Within rev-vdW-DF2, trigonal LiSnP [P3m1] (remark: doubtful: the gap is so narrow that the bands may be inverted) is found to have a conduction-band effective mass of 0.48 m_e.
Within HSE06, cubic SrO2 [Pa-3] is found to have a calculated band-gap energy of 5.0 eV.
RbK5P2 [P3m1] (+1.5% biaxial strain in the (0001) plane, other dimensions held) was studied in Hartree-Fock, where its lowest q = 0 optical phonon frequency ν_opt (minus sign if imaginary) equals 46.90 cm^-1.
monoclinic Sn2GeSi [Cm] was studied in PBEsol, where its bulk modulus B equals 63 GPa.
trigonal Sc2O2S [P-3m1] was studied in PBEsol, where its calculated smallest direct gap equals 2.819 eV.
B3 BeS (biaxially strained by +1% in the (111) plane) was studied in HSE06, where its calculated smallest direct gap equals 6.707 eV.
Within LDA, In2SnI4 [C2/m] (at 0.5 GPa) is found to have a calculated band-gap energy of 0.6 eV.
monoclinic PbZrO3 [P2_1/m] (at 12 GPa) was studied in r2SCAN, where its lattice parameter along the a axis equals 5.459 Å, its unit-cell edge length b equals 3.383 Å, its cell length c equals 6.948 Å, its mass density equals 9.011 g/cm^3, its average nearest-neighbor distance equals 2.116 Å and its distance from zirconium to the closest atom in its first coordination shell equals 2.063 Å. Experimentally, PbZrO3 (Pbam) at ambient pressure has a density of 8.3 g/cm³.
NaTlO2 [R3m] was studied in SOGGA, where its formation energy from the elements equals -1.1 eV per atom.
Within LDA, tetragonal TaRhCu2 [I-4m2] is found to have a density of states within about 0.2 eV of the Fermi energy of 0.569 states/eV per atom and an average Fermi velocity of 2.190 10⁵ m/s.
Within HSE06@PBE, Nowotny–Juza LiZnN (-0.5% strain applied along the [111] axis) is found to have a calculated smallest direct gap of 1.931 eV. Experimentally, unstrained LiZnN (F-43m) has a band gap of 1.91 eV (at an unstated temperature).
orthorhombic HfZrCoNi [Amm2] was studied in SevenNet-0 (machine-learned potential) (remark: without LO-TO splitting), where its highest-frequency Γ mode without LO–TO splitting equals 201 cm^-1.
Within evGW@r²SCAN, trigonal Zn4SSe3 [P3m1] (biaxially strained by -1% in the (0001) plane) is found to have a calculated smallest direct gap of 3.092 eV.
trigonal TaNb5S6 [P-31m] (biaxially strained by +1% in the (0001) plane) was studied in TM, where its volume equals 15 Å^3/atom.
Within r2SCAN, orthorhombic V2Al [Cmcm] (biaxially strained by +2% in the (010) plane) is found to have a density of states within about 0.2 eV of the Fermi energy of 0.892 states/eV per atom, an elastic strain energy of 6.257 meV/atom and a mean in-plane normal stress in the tension-positive convention of 3.497 GPa.
cubic MgHfIr2 [Fm-3m] (with the lattice vectors of MgTiIr2) was studied in TASK, where its calculated band-gap energy equals 0.0 eV.
trigonal YTlGeCl6 [P312] was studied in mBEEF, where its conduction-band effective mass equals 1.82 m_e.
Within r2SCAN, tetragonal Co3SiAl2 [P4/mmm] is found to have a magnetic moment per atom of 0.2 μB per atom.
cubic W3Ag [Pm-3m] was studied in PBEsol, where its density of states within about 0.2 eV of the Fermi energy equals 0.556 states/eV per atom, its average Fermi velocity equals 6.336 10⁵ m/s, its directionally averaged bare plasma frequency equals 6.471 eV and its orientationally averaged ρλ figure of merit equals 8.165 10⁻¹⁶ Ω m².
Within SevenNet-0 (machine-learned potential), Sr2AlO3H [I4mm] is found to have a volume of 13 Å^3/atom.
orthorhombic TaSi [Pnma] (+0.5% strain applied along the [001] axis) was studied in SevenNet-0 (machine-learned potential), where its lowest q = 0 optical phonon frequency ν_opt (minus sign if imaginary) equals 42.23 cm^-1.
Within SCAN+rVV10, trigonal ScSiTe3 [P-31m] is found to have a calculated band-gap energy of 0.8 eV.
Within r2SCAN, SrAl2C2 [P-3m1] is found to have a lattice parameter along the a axis of 3.519 Å, a cell length c of 6.584 Å, a mass density of 3.895 g/cm^3 and an average nearest-neighbor distance of 2.237 Å.
Within HSE06, cubic TaNiSi [F-43m] (at 15 GPa) is found to have a volume of 14 Å^3/atom.